Simulation summary

Within r2SCAN shifted to the HSE06 gap, strontium molybdate (SrMoO<sub>4</sub>) (space group No. 63) is found to have a RI at 589 nm (along a) of 1.89, an index of refraction for b-polarized light (589 nm) of 1.97 and a RI at 589 nm (along c) of 1.89. As measured, SrMoO4 (I41/a) has a refractive index of 1.866 (at 1800 nm, in the basal plane, minimum deviation in a prism) and a refractive index of 1.9258 (at 589 nm, along c). Within r2SCAN shifted to the HSE06 gap, Y<sub>5</sub>Si<sub>3</sub>N<sub>9</sub> (space group No. 64) is found to have a RI at 589 nm (along a) of 2.49, an index of refraction for b-polarized light (589 nm) of 2.57 and a RI at 589 nm (along c) of 2.49. Within r2SCAN+rVV10 shifted to the HSE06 gap, Rb2HI (space group R-3m) is found to have an index of refraction at 589 nm for light polarized perpendicular to the c-axis of 1.71 and a RI at 589 nm (along c) of 1.74. C9H14AgN5S3 (space group P63/m) was studied in r2SCAN+rVV10 shifted to the HSE06 gap, where its index of refraction at 589 nm for light polarized perpendicular to the c-axis equals 2.01 and its RI at 589 nm (along c) equals 1.77. Within r2SCAN+U shifted to the HSE06 gap, NaMnGe2O6 (space group C2/c) is found to have a n (λ = 589 nm, E nearly ⊥ ab) of 1.80, an index of refraction for b-polarized light (589 nm) of 1.94 and a RI at 589 nm (vibration direction 6° from a) of 1.96. beta-NaFeO2-type cadmium germanium nitride was studied in r2SCAN shifted to the HSE06 gap, where its RI at 589 nm (along a) equals 2.49, its index of refraction for b-polarized light (589 nm) equals 2.51 and its RI at 589 nm (along c) equals 2.51. LaNa<sub>2</sub>KBr<sub>6</sub> (space group No. 146) was studied in r2SCAN+rVV10 shifted to the HSE06 gap, where its index of refraction at 589 nm for light polarized perpendicular to the c-axis equals 1.72 and its RI at 589 nm (along c) equals 1.71. Within r2SCAN+U+rVV10 shifted to the HSE06 gap, Co<sub>2</sub>MgKCl<sub>8</sub> (space group No. 2) is found to have a RI at 589 nm (35° from the c axis) of 1.44, a RI at 589 nm (vibration direction 10° from a) of 1.68 and an index of refraction at 589 nm along a principal axis tilted 41° from b of 1.85. V<sub>3</sub>O<sub>11</sub>P<sub>2</sub> (space group No. 14) was studied in r2SCAN+U shifted to the HSE06 gap, where its index of refraction for b-polarized light (589 nm) equals 2.01, its RI at 589 nm (vibration direction 35° from a) equals 2.05 and its RI at 589 nm (36° from the c axis) equals 2.25. Within r2SCAN shifted to the HSE06 gap, PbUZrO6 (space group P-31c) is found to have an index of refraction at 589 nm for light polarized perpendicular to the c-axis of 2.25 and a RI at 589 nm (along c) of 2.10. RuLi<sub>4</sub>SbO<sub>6</sub> (space group No. 5) was studied in r2SCAN shifted to the HSE06 gap, where its RI (λ = 589 nm, ⊥ ab plane) equals 1.94, its RI at 589 nm (along a) equals 2.41 and its index of refraction for b-polarized light (589 nm) equals 2.48. Within r2SCAN+rVV10 shifted to the HSE06 gap, ScBe<sub>2</sub>KCl<sub>8</sub> (space group No. 148) is found to have an index of refraction at 589 nm for light polarized perpendicular to the c-axis of 1.80 and a RI at 589 nm (along c) of 1.81. NbFr<sub>3</sub>F<sub>7</sub> (space group No. 8) was studied in r2SCAN shifted to the HSE06 gap, where its RI at 589 nm (vibration direction 14° from a) equals 1.55, its index of refraction for b-polarized light (589 nm) equals 1.55 and its RI at 589 nm (19° from the c axis) equals 1.56. ordered Cd<sub>0.8</sub>Zn<sub>0.2</sub>S (space group No. 160) was studied in r2SCAN shifted to the HSE06 gap, where its index of refraction at 589 nm for light polarized perpendicular to the c-axis equals 2.48 and its RI at 589 nm (along c) equals 2.49. AuCsBrCl<sub>2</sub> (space group No. 139) was studied in r2SCAN+rVV10 shifted to the HSE06 gap, where its index of refraction at 589 nm for light polarized perpendicular to the c-axis equals 1.85 and its RI at 589 nm (along c) equals 2.15. Within r2SCAN shifted to the HSE06 gap, TiBa<sub>7</sub>N<sub>6</sub> (space group No. 60) is found to have a RI at 589 nm (along a) of 2.98, an index of refraction for b-polarized light (589 nm) of 2.94 and a RI at 589 nm (along c) of 3.06.